Ga2AlN3 (P3m1), +3% biaxial strain in the (0001) plane by PET-MAD-S 1.6 (machine-learned potential) → lowest optical phonon at the zone centre (negative if imaginary) 129.6 cm⁻¹
trigonal AlAsGaN (#156) by DFT-LDA → density of states within about 0.4 eV of the Fermi level 0.115 states/eV per atom
trigonal Cd4Mg2S5Se (#156) by GGA-PBEsol (remark: doubtful: it includes the strain energy of another functional's geometry) → formation energy -0.86 eV/atom
fcc Ag, at 2.5 gigapascals by vdW-DF → density of states within about 0.2 eV of the Fermi level 0.274 states/eV per atom, mean Fermi velocity 14.19 10⁵ m/s, Drude plasma energy (mean over directions) 9.027 eV, resistivity times mean free path, ρλ (mean over directions) 8.855 10⁻¹⁶ Ω m²; vs experiment: Ag (Fm-3m) at ambient pressure: plasma energy 8.81 eV
YSc3AlN5 (R3m) by PET-MAD-S 1.6 (machine-learned potential) → formation energy -1.94 eV/atom
trigonal ordered MgBr1.5I0.5 (#156), +1.5% strain applied along the [11-20] axis by HSE06@PBE → calculated band gap 3.93 eV
trigonal C2Cs2Pt (#164) by GGA-PBEsol (remark: doubtful) → mean electronic relative permittivity 7.799, long-wavelength refractive index (mean over directions) 2.793
Cs2PbF6 (Fm-3m), at 2 GPa by GGA-PBE → volume 20.9 Å³/atom
MnP-type NiSi by AM05 (remark: doubtful: it includes the strain energy of another functional's geometry) → formation energy -0.60 eV/atom; vs experiment: formation enthalpy -86.3 kJ/mol
NaCu2 (Fd-3m) by r²SCAN (remark: without LO-TO splitting) → highest zone-center phonon frequency 246 cm-1
orthorhombic Al3La2O9Y (#65) by GGA-PBE → formation energy -3.24 eV/atom
orthorhombic K5LiS6 (#38) by GGA-PBE → calculated smallest direct gap 1.714 eV